Computed values

At the DFT-r2SCAN level, ordered Sn0.125Si0.875C [R3m, #160] (+2% (0001) biaxial strain) shows a perpendicular strain ε⊥ along the (0001) normal of -0.394 %.
According to DD-r2SCANH, ordered YGa2Sc0.5Al0.5N4 [Amm2, #38] (-3% axial strain along [001] at fixed cross-section) has a calculated band-gap energy of 3.02 eV.
At the DFT (LDA) level, Co4CuRhAl2 [Cmmm, #65] (remark: doubtful: it includes the strain energy of another functional's geometry) shows a ΔHf of -0.19 eV atom⁻¹.
At the DFT-PBEsol level, ordered HgSe0.75Te0.25 [R3m, #160] (-2% (0001) biaxial strain) shows a V/N of 29.7 Å^3/atom.
Experiment gives unstrained Hg3Bi2S2Cl8 (C2/m) a band gap of 3.26 eV (optical measurement). According to DFT (LDA), Hg3Bi2S2Cl8 [C2/m] (+1.6% biaxial strain in the (100) plane) has a calculated band-gap energy of 2.87 eV.
According to DFT-HSE06, WGaBr6 [F-43m] (on the lattice of WGaCl6) has a D(E) averaged from about 0.2 eV below to about 0.2 eV above EF of 0.648 states/eV per atom.
According to SevenNet-0+D3(BJ) (machine-learned potential), gadolinium zirconate [C2/m, #12] has a softest optical mode frequency at q = 0 (negative if unstable) of 50.38 cm^-1.
At the DFT (LDA) level, Ba2AuO2I [R-3m, #166] shows a V/N of 27.0 Å^3/atom.